Crystal  Space group  Case  observed  Functional  Remark  Result
Rh<sub>2</sub>NiFe<sub>7</sub>Ta<sub>2</sub>  Pm, No. 6  long dopant–dopant distance  -  CHGNet 0.3.0 (machine-learned potential)  -  pair interaction energy (negative = attractive) -0.010 eV
TiPbO<sub>3</sub>  C2/m, No. 12  (010) surface, 5.7 Å slab  TiPbO3 (P4mm): ionisation energy 6.9 eV (valence band maximum relative to vacuum)  r²SCAN+rVV10  -  ionization potential (IP) 5.37 eV
V2CoNi2Si4  P3m1  (11-20) surface, 7.5 Å film  -  DFT (r2SCAN)  -  nearest-neighbor distance averaged over all atoms 2.317 Å; vertical distance between the film's topmost and bottommost nuclei 5.890 Å; shortest interatomic distance 2.250 Å
CaMn4Ge6  I-42m  -  -  MACE-MPA-0 (machine-learned potential)  -  second-order elastic constant C<sub>44</sub> 55.33 GPa; Voigt-Reuss-Hill Poisson ratio ν<sub>VRH</sub> 0.249; speed of sound (longitudinal, polycrystalline) 5.090 km/s; transverse wave speed c<sub>T</sub> in a polycrystalline solid 2.942 km/s; Θ<sub>D</sub> (elastic) 384.0 K
Sn<sub>6</sub>Au<sub>2</sub>NiPd  P2<sub>1</sub>/c, No. 14  (010) surface, 12.8 Å slab  -  DFT (PBEsol)  -  surface energy per unit area 0.73 J m⁻²
Zr4SnSe10  C2/m  sheet, 2 layers  -  HSE12s  -  CBM depth below vacuum 5.39 eV
Ni<sub>2</sub>Zr<sub>2</sub>GeSb  Fdd2, No. 43  Ta<sub>Zr</sub> defect, 1 out of 8  -  AM05  doubtful: it includes the strain energy of another functional's geometry  substitution energy E<sub>sub</sub> 2.03 eV
Mo<sub>5</sub>W<sub>4</sub>Zr  P4/mmm, No. 123  (101) surface, 9.3 Å slab  -  DFT (r2SCAN)  -  N(E) within ~0.2 eV of E<sub>F</sub> 0.852 states/eV per atom
Al<sub>3</sub>Pt<sub>4</sub>Sc  R-3m, No. 166  (11-20) surface, 8.6 Å slab  -  DFT (r2SCAN)  -  E<sub>vac</sub> − E<sub>F</sub> 4.72 eV
CdAgSc<sub>2</sub>  Pmma, No. 51  -  -  PET-OMat-S (machine-learned potential)  -  cell volume per atom 21.3 Å³/atom
BeP<sub>2</sub>  C2/c, No. 15  (001) surface, 7.5 Å slab  -  HISS  -  ionization potential (IP) 4.93 eV
B4 Co6 Mn1 Ni1  Amm2  -  -  MACE-MPA-0 (machine-learned potential)  -  cell volume per atom 8.7 Å³/atom
Cu<sub>2</sub>NiCo  P-6m2, No. 187  (11-20) surface, 4.9 Å slab  -  hybrid DFT (HSE06)  -  E<sub>vac</sub> − E<sub>F</sub> 4.23 eV
PtV<sub>4</sub>  R-3m, No. 166  -  -  PET-MAD-S 1.6 (machine-learned potential)  -  shear modulus (VRH average) 66.58 GPa; E<sub>Hill</sub> 178.9 GPa; second-order elastic constant C<sub>11</sub> 285.6 GPa; second-order elastic constant C<sub>12</sub> 175.2 GPa; second-order elastic constant C<sub>13</sub> 131.4 GPa; second-order elastic constant C<sub>33</sub> 275.7 GPa
LaOBr  P4/nmm  -  band gap 5.35 eV (powder, diffuse reflectance)  HSEsol  -  calculated lowest direct band-gap energy E<sub>dir</sub> 5.220 eV
FeRuZrSc  F-43m, No. 216  (110) surface, 6.7 Å slab  -  DFT (r2SCAN)  -  E<sub>vac</sub> − E<sub>F</sub> 4.27 eV
Hf<sub>2</sub>N  P-3m1, No. 164  -  -  DFT (r2SCAN)  -  cell volume per atom 15.5 Å³/atom
Al<sub>7</sub>Ag<sub>2</sub>Y<sub>3</sub>  C2/m, No. 12  Sn<sub>Al</sub> defect (6-fold site), 1 out of 21  -  r²SCAN+SOC  doubtful: it includes the strain energy of another functional's geometry  substitution energy E<sub>sub</sub> 0.44 eV
WTa<sub>3</sub>As<sub>4</sub>  Cc, No. 9  -  -  DFT (r2SCAN)  -  volumetric mass density 12.20 g/cm3; nearest-neighbor distance averaged over all atoms 2.559 Å; cell parameter a 7.030 Å; lattice constant b 12.40 Å; lattice parameter c 7.309 Å; cell angle beta (conventional cell) 118.7 degrees
Zn<sub>5</sub>Zr<sub>2</sub>Sc  I4/mmm, No. 139  -  -  hybrid DFT (HSE06)  -  N(E) within ~0.2 eV of E<sub>F</sub> 0.390 states/eV per atom
AgCu2Al4  R-3m  (10-11) surface, 12.0 Å film  -  hybrid DFT (HSE06)  -  E<sub>vac</sub> − E<sub>F</sub> 4.20 eV
SnPtS  Pca2<sub>1</sub>, No. 29  (100) surface, 6.1 Å slab  -  hybrid DFT (HSE06)  -  nearest-neighbor distance averaged over all atoms 2.385 Å; vertical distance between the film's topmost and bottommost nuclei 4.395 Å; shortest interatomic distance 2.369 Å
Pt<sub>12</sub>W  Im-3, No. 204  (001) surface, 3.7 Å slab  -  DFT (PBEsol)  -  E<sub>vac</sub> − E<sub>F</sub> 5.46 eV
Mg2TiPd9  P4/mmm  neutral Pd vacancy (site 2 of 4), 48-atom cell  -  hybrid DFT (HSE06)  -  N(E) within ~0.4 eV of E<sub>F</sub> 0.581 states/eV per atom
FeTlS<sub>2</sub>  C2/m, No. 12  neutral V<sub>Fe</sub> defect, 32 atoms/cell  -  hybrid DFT (HSE06)  -  total spin magnetic moment of the cell 20 Bohr magnetons; largest single-site spin moment (m<sub>max</sub>) 3.188 Bohr magnetons
Cu<sub>4</sub>Au<sub>2</sub>La<sub>3</sub>  C2/m, No. 12  -  -  r²SCAN+SOC  -  N(E) within ~0.4 eV of E<sub>F</sub> 0.649 states/eV per atom
GaY<sub>3</sub>O  Cmcm, No. 63  Cd<sub>Ga</sub> defect, 1 out of 6  -  DFT (r2SCAN)  -  cell parameter a 3.683 Å; lattice constant b 12.32 Å; lattice parameter c 9.422 Å; average distance from the impurity site to the 8 nearest atoms 3.121 Å; relative change in volume per atom 0.971 %
Ge<sub>2</sub>TeS<sub>3</sub>  C2, No. 5  -  -  DFT (PBEsol)  -  volumetric mass density 3.893 g/cm3; nearest-neighbor distance averaged over all atoms 2.301 Å; cell parameter a 10.73 Å; lattice constant b 5.648 Å; lattice parameter c 5.962 Å; cell angle beta (conventional cell) 119.4 degrees
Cu<sub>4</sub>Au<sub>2</sub>Pt  I4/mmm, No. 139  neutral Cu<sub>Au</sub> defect, 28 atoms/cell  -  r²SCAN+SOC  -  N(E) within ~0.4 eV of E<sub>F</sub> 0.331 states/eV per atom
Ti<sub>3</sub>MgC  Pm-3m, No. 221  neutral V<sub>C</sub> defect, 40-atom simulation cell, with respect to the elemental phases  -  OFR2  doubtful: it includes the strain energy of another functional's geometry  energy of formation 3.13 eV
FeCoTe4  P2/m  sheet, 2 layers  -  rVV10  -  N(E) within ~0.2 eV of E<sub>F</sub> 0.805 states/eV per atom; spin polarization near the Fermi level -40.17 %; largest single-site spin moment (m<sub>max</sub>) 1.611 Bohr magnetons
rhombohedral NbKO<sub>3</sub>  R3m, No. 160  Lu<sub>K</sub> defect, 1 out of 7  -  DFT (r2SCAN)  -  cell parameter a 5.660 Å; lattice parameter c 6.945 Å; relative change in volume per atom -1.215 %